Simulation summary

LiSbTiSnO₆ (space group R3, #146) by MACE-MPA-0 (machine-learned potential) → mean atomic volume 12.3 Å³ per atom
M'-type YTaO₄ by DFT (PBEsol) → mean atomic volume 12.1 Å³ per atom; vs expt.: volume = 12.25 Å³/atom (diffraction)
Na₂TeO₃ (space group P3̄, #147) by DFT (PBEsol) → mean atomic volume 15.0 Å³ per atom; vs expt.: Na2TeO3 (P21/c): volume = 14.67 Å³/atom (diffraction)
InSb2Ga6Al3P12 (space group C2) by DFT (PBEsol) → mean atomic volume 21.6 Å³ per atom
Sc6AlIn3N10 (space group Pm) by PET-MAD-S 1.6 (machine-learned potential) → mean atomic volume 11.4 Å³ per atom
Co₂GeSi (space group P2₁, #4) by DFT (PBE) → mean atomic volume 11.7 Å³ per atom
NbWS₂Se₂ (space group Pm, #6) by rVV10 → mean atomic volume 20.8 Å³ per atom
Cs5RbAu2Ge8 (space group Pm) by DFT-LDA → mean atomic volume 32.8 Å³ per atom
LaMn₂Si₂ (space group I4/mmm, #139) by SevenNet-0 (machine-learned potential) → mean atomic volume 17.1 Å³ per atom; vs expt.: volume = 18.03 Å³/atom (diffraction)
B2 NiAl (space group Pm-3m) by MACE-MPA-0 (machine-learned potential) → mean atomic volume 12.0 Å³ per atom; vs expt.: volume = 11.96 Å³/atom (diffraction)
orthorhombic YMnO₃ by SevenNet-0 (machine-learned potential) → mean atomic volume 11.8 Å³ per atom; vs expt.: YMnO3 (P63cm): volume = 12.49 Å³/atom (diffraction)
Be₃MnCoZn₃ (space group P4̄m2, #115) by DFT-LDA → mean atomic volume 10.2 Å³ per atom
In₅As₃Sb₂ (space group Cm, #8) by MACE-MPA-0 (machine-learned potential) → mean atomic volume 32.2 Å³ per atom
SnSeTe (space group P3m1, #156) by PET-OMAD-S (machine-learned potential) → mean atomic volume 26.7 Å³ per atom
SiGe7 (space group P-43m) by DFT-LDA → mean atomic volume 21.9 Å³ per atom
GaBNAs (space group P6̄m2, #187) by MACE-MPA-0+D3(BJ) (machine-learned potential) → mean atomic volume 15.1 Å³ per atom